Calculated properties

| crystal | symmetry | system | functional | remark | result | observed |
|---|---|---|---|---|---|---|
| BC8 carbon | - | - | WC | - | shear modulus (Hill average) 525.1 GPa; Young's modulus (Hill average) 1097 GPa; energy relative to the P63/mmc structure 670.2 meV/atom; Poisson's ratio (Hill average) 0.045; Vickers hardness (empirical estimate) 79.29 GPa | C (diamond, Fd-3m): shear modulus 534 GPa (natural diamond), Young's modulus 1200 GPa (natural diamond), Poisson's ratio 0.069 (polycrystal, CVD), microindentation hardness 10060 kgf/mm² |
| ZrHfGe2O8 | C222 | - | SevenNet-l3i5 (machine-learned potential) | - | shear modulus (Hill average) 52.68 GPa; Young's modulus (Hill average) 142.8 GPa | - |
| elemental silicon (Si) | - | - | r2SCAN | - | shear modulus (Hill average) 68.77 GPa; Young's modulus (Hill average) 166.9 GPa; energy relative to the Cmcm structure -110.7 meV/atom; Poisson's ratio (Hill average) 0.213; Vickers hardness (empirical estimate) 10.38 GPa | shear modulus 65.97 GPa (298 K), Young's modulus 165 GPa (single crystal, whisker), Poisson's ratio 0.28 (298 K), microindentation hardness 1150 kgf/mm² |
| Ta2LuScO8 | P2 | - | MACE-MPA-0 (machine-learned potential) | - | shear modulus (Hill average) 64.02 GPa; Young's modulus (Hill average) 169.3 GPa; Poisson's ratio (Hill average) 0.322; longitudinal speed of sound in a polycrystal 5.534 km/s; transverse speed of sound in a polycrystal 2.835 km/s; elastic Debye temperature 409.2 K | - |
| lead sulphide (PbS) | Fm-3m | on the lattice of PbSe | LDA | - | shear modulus (Hill average) 30.71 GPa; Young's modulus (Hill average) 74.17 GPa; elastic constant C11 103.3 GPa; elastic constant C12 11.73 GPa; elastic constant C44 23.38 GPa | unstrained PbS (Fm-3m): shear modulus 34.3 GPa (treated as isotropic solid), C44 23 GPa (300 K); unstrained PbS (galena, Fm-3m): Young's modulus 71.5 GPa, C11 127 GPa (single crystal, 298 K), C12 28.9 GPa (298 K) |
| GaAl5N3As3 | P3m1 | on the lattice of GaAl5N3P3 | MACE-MPA-0 (machine-learned potential) | - | shear modulus (Hill average) 33.78 GPa; Young's modulus (Hill average) 93.84 GPa; elastic constant C11 163.4 GPa; elastic constant C12 109.3 GPa; elastic constant C13 130.7 GPa; elastic constant C33 248.2 GPa | - |
| LiSbCr4O8 | Imm2 | - | SevenNet-0 (machine-learned potential) | doubtful | shear modulus (Hill average) 16.32 GPa; Young's modulus (Hill average) 47.06 GPa; Poisson's ratio (Hill average) 0.441; longitudinal speed of sound in a polycrystal 5.714 km/s; transverse speed of sound in a polycrystal 1.852 km/s; elastic Debye temperature 277.4 K | - |
| Nb2SrBaO6 | P4/mmm | - | SevenNet-0 (machine-learned potential) | - | shear modulus (Hill average) 69.53 GPa; Young's modulus (Hill average) 183.4 GPa; elastic constant C11 302.8 GPa; elastic constant C12 102.9 GPa; elastic constant C13 101.6 GPa; elastic constant C33 301.4 GPa | - |
| Hf2SrPbO6 | Pmm2 | - | SevenNet-l3i5+D3(BJ) (machine-learned potential) | - | shear modulus (Hill average) 73.31 GPa; Young's modulus (Hill average) 189.4 GPa; energy relative to the P4/mmm structure -12.57 meV/atom; Poisson's ratio (Hill average) 0.292; longitudinal speed of sound in a polycrystal 5.337 km/s; transverse speed of sound in a polycrystal 2.892 km/s | - |
| Ni3Co4Fe | P-4m2 | - | PET-OMat-S (machine-learned potential) | - | shear modulus (Hill average) 92.52 GPa; Young's modulus (Hill average) 237.3 GPa; elastic constant C11 254.2 GPa; elastic constant C12 135.6 GPa; elastic constant C13 153.1 GPa; elastic constant C33 246.8 GPa | - |
| tetragonal iron monotelluride | - | - | LDA | doubtful: the cells may be in different spin or electronic states, so their differences needn't come from the stated change | shear modulus (Hill average) 29.80 GPa; Young's modulus (Hill average) 78.26 GPa; elastic constant C11 123.7 GPa; elastic constant C12 91.14 GPa; elastic constant C13 47.46 GPa; elastic constant C33 68.54 GPa | - |
| In3GaN2As2 | P-4m2 | - | PET-OMAD-S (machine-learned potential) | - | shear modulus (Hill average) 29.68 GPa; Young's modulus (Hill average) 79.82 GPa; elastic constant C11 128.1 GPa; elastic constant C12 55.25 GPa; elastic constant C13 72.03 GPa; elastic constant C33 114.8 GPa | - |
| Al2CuCo | P4/mmm | - | MACE-MPA-0 (machine-learned potential) | - | shear modulus (Hill average) 70.93 GPa; Young's modulus (Hill average) 184.9 GPa; elastic constant C11 219.5 GPa; elastic constant C12 124.4 GPa; elastic constant C13 131.0 GPa; elastic constant C33 199.1 GPa | - |
| CdLaLiP2 | Pmmm | - | AM05 | - | shear modulus (Hill average) 41.31 GPa; Young's modulus (Hill average) 103.7 GPa; Poisson's ratio (Hill average) 0.255; longitudinal speed of sound in a polycrystal 4.773 km/s; transverse speed of sound in a polycrystal 2.738 km/s; elastic Debye temperature 337.6 K | - |
| Al2InScO6 | R3 | - | SevenNet-0 (machine-learned potential) | - | shear modulus (Hill average) 86.35 GPa; Young's modulus (Hill average) 221.7 GPa; elastic constant C11 340.1 GPa; elastic constant C12 152.7 GPa; elastic constant C13 93.60 GPa; elastic constant C33 228.1 GPa | - |
| sodium lanthanum titanate (NaLaTi2O6) | P4/mmm | - | SevenNet-l3i5 (machine-learned potential) | - | shear modulus (Hill average) 86.33 GPa; Young's modulus (Hill average) 222.4 GPa; elastic constant C11 300.2 GPa; elastic constant C12 91.95 GPa; elastic constant C13 122.1 GPa; elastic constant C33 304.6 GPa | - |
| cristobalite-type boron orthophosphate | I-4 | - | PBEsol | - | shear modulus (Hill average) 59.34 GPa; Young's modulus (Hill average) 131.6 GPa; elastic constant C11 144.5 GPa; elastic constant C12 -38.82 GPa; elastic constant C13 42.88 GPa | - |
| ZrMnNi2 | Amm2 | - | PET-OMat-S (machine-learned potential) | - | shear modulus (Hill average) 37.69 GPa; Young's modulus (Hill average) 102.8 GPa; Poisson's ratio (Hill average) 0.364; longitudinal speed of sound in a polycrystal 4.869 km/s; transverse speed of sound in a polycrystal 2.249 km/s; elastic Debye temperature 308.0 K | - |
| K2CuPCl6 | Fm-3m | - | rev-vdW-DF2 | - | shear modulus (Hill average) 16.15 GPa; Young's modulus (Hill average) 42.49 GPa; elastic constant C11 58.01 GPa; elastic constant C12 28.57 GPa; elastic constant C44 17.18 GPa; Poisson's ratio (Hill average) 0.316 | - |
| hcp cadmium metal | - | - | SevenNet-l3i5 (machine-learned potential) | - | shear modulus (Hill average) 4.58 GPa; Young's modulus (Hill average) 13.10 GPa; elastic constant C11 61.58 GPa; elastic constant C12 43.90 GPa; elastic constant C13 27.62 GPa; elastic constant C33 24.31 GPa | shear modulus 24 GPa (hexagonal), Young's modulus 50 GPa (hcp), C11 115 GPa (single crystal), C12 41 GPa (hcp (Mg type), single crystal), C13 41 GPa, C33 51.4 GPa (hcp, single crystal) |
| Co2CdO3 | I-4m2 | - | PET-OMat-S (machine-learned potential) | not the ground state | shear modulus (Hill average) 26.18 GPa; Young's modulus (Hill average) 72.97 GPa; elastic constant C11 169.9 GPa; elastic constant C12 77.60 GPa; elastic constant C13 104.8 GPa; elastic constant C33 122.5 GPa | - |
| ZrGe3O8 | Cmmm | - | MACE-MPA-0 (machine-learned potential) | - | shear modulus (Hill average) 104.0 GPa; Young's modulus (Hill average) 262.4 GPa; Poisson's ratio (Hill average) 0.262; longitudinal speed of sound in a polycrystal 7.518 km/s; transverse speed of sound in a polycrystal 4.268 km/s; elastic Debye temperature 643.1 K | - |
| AgCo | P-6m2 | - | EAM (force field) | - | shear modulus (Hill average) 45.85 GPa; Young's modulus (Hill average) 124.3 GPa; elastic constant C11 225.9 GPa; elastic constant C12 130.1 GPa; elastic constant C13 95.94 GPa; elastic constant C33 202.2 GPa | - |
| GaIn2Sb3 | C222 | - | MACE-MPA-0 (machine-learned potential) | - | shear modulus (Hill average) 19.83 GPa; Young's modulus (Hill average) 51.67 GPa; highest zone-centre vibration of the computed cell 191.2 cm⁻¹; energy relative to the I-4m2 order -3.294 meV/atom | - |
| Na3Li3Bi2 | P3m1 | - | PBE | - | shear modulus (Hill average) 10.35 GPa; Young's modulus (Hill average) 26.33 GPa; elastic constant C11 36.67 GPa; elastic constant C12 18.43 GPa; elastic constant C13 3.71 GPa | - |
| Sn2AuAg | P-3m1 | - | PET-OMat-S (machine-learned potential) | - | shear modulus (Hill average) 13.96 GPa; Young's modulus (Hill average) 39.01 GPa; elastic constant C11 73.50 GPa; elastic constant C12 61.16 GPa; elastic constant C13 44.82 GPa; elastic constant C33 128.9 GPa | - |
| GaCa2Ge | Amm2 | - | PET-OMAD-S (machine-learned potential) | - | shear modulus (Hill average) 31.55 GPa; Young's modulus (Hill average) 76.33 GPa; Poisson's ratio (Hill average) 0.210; longitudinal speed of sound in a polycrystal 4.789 km/s; transverse speed of sound in a polycrystal 2.903 km/s; elastic Debye temperature 328.1 K | - |
| Mn2PdCo3 | P3m1 | - | MACE-MPA-0 (machine-learned potential) | - | shear modulus (Hill average) 76.35 GPa; Young's modulus (Hill average) 189.0 GPa; elastic constant C11 240.2 GPa; elastic constant C12 68.22 GPa; elastic constant C13 46.99 GPa; elastic constant C33 276.9 GPa | - |
| α-magnesium dichloride | - | - | PET-OMat-S+D3(BJ) (machine-learned potential) | - | shear modulus (Hill average) 15.61 GPa; Young's modulus (Hill average) 39.05 GPa; elastic constant C11 72.16 GPa; elastic constant C12 19.00 GPa; elastic constant C13 9.48 GPa; elastic constant C33 33.90 GPa | - |
| SnSrSe2 | Fd-3m | - | PET-MAD-S 1.6 (machine-learned potential) | - | shear modulus (Hill average) 29.06 GPa; Young's modulus (Hill average) 72.45 GPa; highest zone-centre vibration of the computed cell 160.7 cm⁻¹; energy relative to the R-3m order -0.062 meV/atom; Poisson's ratio (Hill average) 0.246; longitudinal speed of sound in a polycrystal 4.096 km/s | - |
| ordered Hf0.2Ti0.8N | C2/m | - | SevenNet-l3i5 (machine-learned potential) | - | shear modulus (Hill average) 136.5 GPa; Young's modulus (Hill average) 352.5 GPa | Hf0.2Ti0.8N (alloy, Fm-3m): Young's modulus 447 GPa (film, Berkovich nanoindentation) |
| B2 ScPt | Pm-3m | - | PBE | - | shear modulus (Hill average) 43.67 GPa; Young's modulus (Hill average) 118.3 GPa; elastic constant C11 179.6 GPa; elastic constant C12 113.8 GPa; elastic constant C44 52.77 GPa; Poisson's ratio (Hill average) 0.355 | - |